r2SCAN meta-GGA gives a (102) slab of CoMnP₄ (P2₁2₁2) (without spin polarization) a surface energy of 1.59 J m-2. r2SCAN+rVV10 gives the (100) surface of Pb4S7 (C2) a surface energy of 0.19 J m-2. r2SCAN meta-GGA gives TiTaB2 (I41md) a shear modulus of elasticity of 208 GPa and an elastic modulus (E) of 493 GPa. r2SCAN meta-GGA predicts that AlLiSi₂O₆ (C2/c) has a bulk modulus of 147 GPa. Measurements on it find a bulk modulus of 138.3 GPa (low-pressure clinopyroxene C2/c, single crystal, single-crystal X-ray diffraction compression).